DFT results

We ran DFT (r2SCAN) on PdIrGe (P6₃mc) and found that its volume is 15.3 Å³ per atom.
We ran CAM-B3LYP on HgZn4SSe4 (R3m) (+1% biaxial strain in the (10-10) plane) and found that its calculated band gap is 3.53 eV.
We ran MACE-MPA-0 (machine-learned potential) on Ti₃Pt₄ (I4/mmm) and found that its formation energy is -0.85 eV per atom.
When RbLiZrF₆ (P312) is calculated with PET-MAD-S 1.6 (machine-learned potential), the volume is 17.1 Å³ per atom.
When body-centered cubic Li is calculated with rev-vdW-DF2, the density of states within about 0.4 eV of the Fermi level is 0.488 states/eV per atom.
When BaMn₂PAs (I4mm) is calculated with DFT (PBEsol), the net magnetic moment is 0.60 μB per atom.
We ran SevenNet-0 (machine-learned potential) on MgTi₂Mo (P4/mmm) (remark: doubtful: it relaxed to a cell whose proportions differ from the given one's by over 8%) and found that its shear modulus (Hill average) is 23.37 GPa, its Young's modulus (Hill average) is 64.57 GPa, its elastic constant C11 is 140.6 GPa, its elastic constant C12 is 68.01 GPa, its elastic constant C13 is 79.98 GPa and its elastic constant C33 is 95.61 GPa.
We ran r²SCAN+SOC on MgZrZn (P4/nmm) and found that its volume is 19.5 Å³ per atom.
We ran CAM-B3LYP on MgZn2S3 (P3m1) (remark: without LO-TO splitting) and found that its highest zone-center phonon frequency is 408 cm⁻¹.
When Ba₂CuO₄ (I4/mmm) (on the lattice of Ba2AgO4) is calculated with hybrid DFT (HSE06), the calculated band gap is 0.00 eV.
We ran DFT (r2SCAN) on HfNbSi₂O₇ (C2) and found that its volume is 11.8 Å³ per atom.
We ran PET-OMAD-S (machine-learned potential) on ordered ZnS₀.₇₅Te₀.₂₅ (P3m1) and found that its volume is 21.3 Å³ per atom.
When Ta₂W₃Ti₂ (R3̄m) (on the lattice of Ta2W3Mo2) is calculated with DFT (r2SCAN), the resistivity at 300 K is 34.0 μΩ cm.
When cubic GaP is calculated with PET-OMAD-S (machine-learned potential), the Vickers hardness (empirical estimate) is 6.812 GPa, the longitudinal speed of sound in a polycrystal is 5.773 km/s, the transverse speed of sound in a polycrystal is 3.294 km/s and the elastic Debye temperature is 400.8 K. In the lab, it shows a Knoop hardness of 964 kgf/mm², or 9.45 GPa (zincblende), a longitudinal speed of sound of 6.32 km/s (298 K), a transverse speed of sound of 3.75 km/s and a Debye temperature of 446 K (300 K).
When CaCu₂SiP (I4mm) is calculated with DFT (r2SCAN), the resistivity times mean free path, ρλ (along c) is 19.76 10⁻¹⁶ Ω m².
When MgTa₂O₆ (C2/m) is calculated with DD-r²SCANH, the calculated band gap is 7.27 eV. In experiments on MgTa2O6 (P42/mnm), the optical gap is 4.28 eV (at an unstated temperature, from the absorption edge in transmission, on a single crystal).